r2SCAN+rVV10 gives Ni_Au in AuI (aurous iodide) (space group Fddd) (1 out of 16) a lattice parameter a of 8.841 Å, a unit cell dimension b of 9.473 Å, a lattice parameter c of 13.00 Å, an average distance from the dopant site to its 2 nearest neighbors of 2.458 Å and a relative change in volume per atom of -1.048 %.
r²SCAN gives Se_P (site 2 of 5) in ordered In0.2Al0.8P (space group Cm) (20% Se-doped) a lattice parameter a of 13.22 Å, a unit cell dimension b of 3.947 Å, a lattice parameter c of 9.700 Å, an average distance from the dopant site to its 4 nearest neighbors of 2.536 Å and a relative change in volume per atom of 2.074 %.
r²SCAN predicts that TaFe4Au (space group F-43m) has a lattice parameter a of 6.853 Å.
r²SCAN predicts that Si_Ga (next to 6 Co and 2 Fe) in FeCo5Ga6 (space group C2/m) (1 out of 12) has a lattice parameter a of 6.950 Å, a unit cell dimension b of 12.02 Å, a lattice parameter c of 4.005 Å, an average distance from the dopant site to its 8 nearest neighbors of 2.397 Å and a relative change in volume per atom of -0.942 %.
r²SCAN gives Pd_Pt in MgPt2Zn2Ga2 (space group R-3m) (1 out of 8) a lattice parameter a of 4.329 Å, a lattice parameter c of 20.52 Å, an average distance from the dopant site to its 11 nearest neighbors of 2.734 Å and a relative change in volume per atom of -0.141 %.
PBEsol gives Mo_Ru in RuPd7 (space group Fm-3m) (1 out of 4) a lattice parameter a of 7.731 Å, an average distance from the dopant site to its 12 nearest neighbors of 2.719 Å and a relative change in volume per atom of 0.451 %.
r²SCAN predicts that Nb_Ta in TaAs (tantalum monoarsenide) (space group I4_1md) (1 out of 18) has a lattice parameter a of 3.438 Å, a lattice parameter c of 11.76 Å, an average distance from the dopant site to its 6 nearest neighbors of 2.619 Å and a relative change in volume per atom of 0.083 %.
HSE06 predicts that InSiO3 (space group P-31m) has a lattice parameter a of 5.203 Å, a lattice parameter c of 5.762 Å, a D_calc of 4.694 g/cm3, a mean distance to the closest neighbouring atom of 1.762 Å and an average distance between Si and its 3 nearest neighbours of 1.660 Å.
r²SCAN predicts that Zr2S3 (space group P-31c) has a lattice parameter a of 6.267 Å and a lattice parameter c of 12.40 Å.
r²SCAN gives ScRhGaAl4 (space group P4/mmm) a lattice parameter a of 4.187 Å and a lattice parameter c of 6.687 Å.
r²SCAN predicts that Y2Zn2Pb (space group P4/mbm) has a lattice parameter a of 7.191 Å, a lattice parameter c of 4.485 Å, a D_calc of 7.385 g/cm3, a mean distance to the closest neighbouring atom of 2.788 Å and an average distance between Pb and its 4 nearest neighbours of 2.862 Å.
PBEsol gives CoNiZn2 (space group Fm-3m) a lattice parameter a of 5.667 Å, a D_calc of 9.065 g/cm3, a mean distance to the closest neighbouring atom of 2.454 Å and a shortest interatomic distance of 2.454 Å.
r²SCAN gives SrPd3P (space group C2/m) a lattice parameter a of 8.373 Å, a unit cell dimension b of 8.371 Å and a lattice parameter c of 5.298 Å.
r²SCAN predicts that In_Mg (site 3 of 3) in ordered Mg0.75Zn0.25O (space group C2/m) (1 out of 12) has a lattice parameter a of 18.24 Å, a unit cell dimension b of 3.514 Å, a lattice parameter c of 6.066 Å, an average distance from the dopant site to its 5 nearest neighbors of 2.147 Å and a relative change in volume per atom of 3.481 %.
r²SCAN predicts that ordered Rb0.5K0.5CdAs (space group P4mm) has a lattice parameter a of 4.607 Å and a lattice parameter c of 8.139 Å.
PBEsol predicts that Co_Fe (next to 4 Fe, 3 Ni and 5 Pt) in Fe5Pt4Ni4 (space group P-1) (1 out of 10) has a lattice parameter a of 3.635 Å, a unit cell dimension b of 6.892 Å, a lattice parameter c of 6.888 Å, an average distance from the dopant site to its 12 nearest neighbors of 2.592 Å and a relative change in volume per atom of -0.397 %.
Measurements on SiO2 (P6322) find a = 5.05, c = 8.26 Å (LHP tridymite, high-temperature phase, listed with 400 C). HSE06 predicts that SiO2 (silicon(IV) oxide) (space group P6_322) has a lattice parameter a of 5.092 Å and a lattice parameter c of 8.552 Å.
In the lab, Ti3ZnC2 (P63/mmc) shows a = 3.094, c = 18.721 Å (powder XRD). r²SCAN predicts that Ti3ZnC2 MAX phase has a lattice parameter a of 3.064 Å and a lattice parameter c of 18.51 Å.
r²SCAN predicts that Mo_Hf in ordered Hf0.5Zr0.25Ti0.25N (space group R-3m) (1 out of 8) has a lattice parameter a of 3.163 Å, a lattice parameter c of 30.85 Å, an average distance from the dopant site to its 6 nearest neighbors of 2.269 Å and a relative change in volume per atom of -0.848 %.
r²SCAN predicts that Ca5Bi3 (space group P6_3/mcm) has a lattice parameter a of 9.210 Å and a lattice parameter c of 7.107 Å.
r²SCAN gives MgCd2Se3 (space group P3m1) a lattice parameter a of 4.296 Å, a lattice parameter c of 10.51 Å, a D_calc of 4.807 g/cm3, a mean distance to the closest neighbouring atom of 2.613 Å and an average distance between Cd and its 4 nearest neighbours of 2.650 Å.
r²SCAN gives Au_Ni (site 4 of 4) in Ni9Sn2Sb (space group P4/mmm) (1 out of 36) a lattice parameter a of 3.701 Å, a lattice parameter c of 11.14 Å, an average distance from the dopant site to its 12 nearest neighbors of 2.691 Å and a relative change in volume per atom of 1.446 %.
r²SCAN gives YScPt4Al2 (space group P-6m2) a lattice parameter a of 4.274 Å and a lattice parameter c of 9.000 Å.
r²SCAN predicts that Ta_Zr in Heusler Zr2TiAl (1 out of 16) has a lattice parameter a of 6.830 Å, an average distance from the dopant site to its 8 nearest neighbors of 2.885 Å and a relative change in volume per atom of -1.164 %.
r²SCAN predicts that Be_Sn in IrSn2 (space group Fm-3m) (12.5% Be-doped) has a lattice parameter a of 6.293 Å, an average distance from the dopant site to its 4 nearest neighbors of 2.535 Å and a relative change in volume per atom of -3.642 %.
PBEsol gives Ni substituting for Rh in WRh3 (space group P63/mmc) (1 in 18) a lattice parameter a of 5.425 Å, a lattice parameter c of 4.317 Å, an average distance from the dopant site to its 12 nearest neighbors of 2.670 Å and a relative change in volume per atom of -0.798 %.
r²SCAN predicts that SrPt3Si2 (space group P63/mmc) has a lattice parameter a of 4.189 Å and a lattice parameter c of 14.66 Å.
r²SCAN gives S_O (4-fold site) in Ni3O8 (space group R-3) (1 out of 24) (remark: not the ground state) a lattice parameter a of 6.698 Å, a lattice parameter c of 8.031 Å, a d_avg (doped site to nearest atom) of 1.592 Å and a relative change in volume per atom of 3.697 %.
PBEsol gives WCr2 (space group I4/mmm) a lattice parameter a of 2.946 Å, a lattice parameter c of 8.816 Å, a D_calc of 12.49 g/cm3, a mean distance to the closest neighbouring atom of 2.524 Å and a shortest interatomic distance of 2.498 Å.
PBEsol gives a (11-20) film of BaMgAu2 (about 14 Å thick (on the ordered crystal's own axes)) a lattice parameter a of 6.099 Å, a unit cell dimension b of 8.122 Å, a mean distance to the closest neighbouring atom of 2.885 Å and a vertical distance between the top and bottom atoms of 11.72 Å.
r²SCAN gives ordered W0.75Mo0.25Si2 (space group Cmmm) a lattice parameter a of 6.428 Å, a unit cell dimension b of 15.61 Å and a lattice parameter c of 3.210 Å.
r²SCAN predicts that ordered Cd0.5Hg0.5S (space group R3m) has a lattice parameter a of 4.184 Å, a lattice parameter c of 20.43 Å, a D_calc of 6.066 g/cm3, a mean distance to the closest neighbouring atom of 2.555 Å and a shortest interatomic distance of 2.550 Å.